[r²SCAN] Hg2ZnTe3 (space group Imm2), (010) surface, 13.3 Å film: surface energy = 0.2 J/m2
[DFT-LDA] MoS3SeW (space group P3m1, #156), substitutional arsenic on the selenium site (As_Se), substituted fraction x = 1/4 (remark: doubtful): M_tot per cell = 0.000 μB, maximum local spin moment = 0.000 μB
[MACE-MPA-0 (machine-learned potential)] BGaP2(11-20) surface (space group R3m, #160), 7.0 Å thick film: surface energy = 0.4 J/m2
[HSE06@PBE] alpha-quartz silicon dioxide(0001) surface (space group P3_221, #154), 11.0 Å thick film: calculated energy band gap = 5.5 eV [measured: bulk SiO2 (quartz, P3121): band gap 9.0 eV (approximate)]
[GGA-PBE] fluorite-type titanium dihydride, substitutional fluorine on the hydrogen site (F_H), substituted fraction x = 1/16: density of states N(E) averaged over approximately EF ± 0.4 eV = 0.535 states/eV per atom
[r²SCAN] AuTl2 (space group I4/mcm, #140), neutral gold vacancy (V_Au), 24-atom supercell: average outward movement of the atoms coordinating the defect site = -0.085 Å, largest displacement magnitude among host-lattice atoms = 0.088 Å
[GGA-PBEsol] CoAgCu2 (space group P-6m2): lowest ω_opt(Γ) (< 0 if imaginary) = 58.94 cm⁻¹
[r²SCAN] Li3AsO4 (space group Pmn21), N substituting for O (site 3 of 3), 1 in 16: a = 6.227 Å, lattice constant b = 5.377 Å, c = 4.999 Å, mean dopant–neighbour distance over the 4 closest atoms = 1.966 Å, volume change per atom = 0.983 %
[GGA-PBE] CsCl-type ruthenium aluminide(1 1 0) surface, 6.3 Å thick film: density of states N(E) averaged over approximately EF ± 0.2 eV = 0.964 states/eV per atom
[PET-OMat-S (machine-learned potential)] MoSi2Ti(0 1 0) surface (space group P-6m2, #187), 5.8 Å thick film: surface energy = 1.8 J/m2
[WC] HgMgSeTe(11-20) surface (space group R3m, #160), 8.9 Å thick film (remark: doubtful: it includes the strain energy of another functional's geometry): surface energy = 0.3 J/m2
[GGA-PBEsol] AlCHfNb (space group P-3m1, #164), substitutional boron on the carbon site (B_C) (next to 6 Hf), substituted fraction x = 1/8: substitution energy = 1.5 eV
[GGA-PBE] MgHfN2 (space group I-42d), (110) surface, 5.1 Å film: VBM depth below vacuum = 3.9 eV
[GGA-PBE] GeMoSi3W(0 1 0) surface (space group Amm2, #38), 6.9 Å thick film: average nearest-neighbor distance = 2.554 Å, slab thickness between the outermost nuclei = 5.110 Å, shortest interatomic contact = 2.486 Å
[r²SCAN] VW2, thin (001)-oriented layer, ~13 Å thick ({110} of the parent cubic lattice), outermost W replaced by Re: calculated energy band gap = 0.0 eV
[GGA-PBEsol] BiNb6Sb (space group Pm-3, #200), substitutional tin on the antimony site (Sn_Sb), substituted fraction x = 1/4: density of states N(E) averaged over approximately EF ± 0.4 eV = 0.806 states/eV per atom
[r²SCAN] Ti2MnFe (space group P4/mmm), Ru substituting for Fe, under +1.5% of biaxial strain in the (001) plane, 1 in 8 (remark: doubtful): density of states N(E) averaged over approximately EF ± 0.4 eV = 0.686 states/eV per atom, degree of spin polarisation around EF = -50.83 %, M_tot per cell = 7.301 μB, maximum local spin moment = 1.651 μB
[GGA-PBE] B1 barium sulphide: a = 6.426 Å, mass density = 4.240 g/cm^3, average nearest-neighbor distance = 3.213 Å, shortest interatomic contact = 3.213 Å [measured: a = 6.39 Å (rock salt), density 4.3 g/cm³ (cubic, 293 K)]
[PBE+D3(BJ)] HfSSe (space group P2/m, #10): V/N = 23 A^3/atom
[GGA-PBEsol] GaInN2 (space group P-4m2, #115): calculated max. energy gap near EF = 0.294 eV, calculated energy gap between occupied and unoccupied states = 0.294 eV [measured: In0.5Ga0.5N (alloy, wurtzite, P63mc): band gap 1.75 eV (film, 295 K, optical absorption)]
[GGA-PBEsol] Al6NbTi (space group P4/mmm, #123), substitutional cadmium on the aluminum site (Cd_Al) (next to 8 Al and 4 Nb), substituted fraction x = 1/24: substitution energy = 1.3 eV
[DFT-LDA] Si7Sn3 (space group I-4m2, #119), substitutional aluminum on the tin site (Al_Sn) (next to 4 Sn), Al doping level: 6.67%: density of states N(E) averaged over approximately EF ± 0.4 eV = 0.149 states/eV per atom
[MACE-MPA-0 (machine-learned potential)] AgI4In (space group P-3m1, #164), substitutional tellurium on the iodine site (Te_I) (site 3 of 4), substituted fraction x = 1/24 (remark: doubtful: it includes the strain energy of another functional's geometry): substitution energy = 0.1 eV
[SevenNet-0 (machine-learned potential)] Mo3N2Ti(1 0 0) surface (space group Imm2, #44), 4.2 Å thick film: surface energy = 1.8 J/m2
[DFT-LDA] MoS4W (space group P-6m2, #187), substitutional antimony on the molybdenum site (Sb_Mo), substituted fraction x = 1/4 (remark: doubtful): M_tot per cell = 0.187 μB, maximum local spin moment = 0.031 μB
[GGA-PBE] Ta2O5 (space group Pmmn), (010) surface, 19.7 Å film: average nearest-neighbor distance = 1.926 Å, slab thickness between the outermost nuclei = 17.64 Å, shortest interatomic contact = 1.885 Å
[GGA-PBEsol] HfN3Ti2 (space group I4/mmm, #139): lowest ω_opt(Γ) (< 0 if imaginary) = 162.7 cm⁻¹
[PET-OMAD-S (machine-learned potential)] HgZnSeTe (space group P3m1): V/N = 28 A^3/atom
[GGA-PBE] PdNi3Si4 (space group P21/m) (remark: without LO-TO splitting): highest phonon wavenumber at q = 0 (without LO–TO splitting) = 420 cm⁻¹
[r2SCAN+rVV10] Ge3N8Si3 (space group C2, #5): effective mass of electrons = 0.37 m₀
[GGA-PBEsol] Cs3AgO (space group P63/mmc): V/N = 39 A^3/atom
[GGA-PBEsol] SSeZn2 (space group R3m, #160): heat of formation = -0.7 eV/atom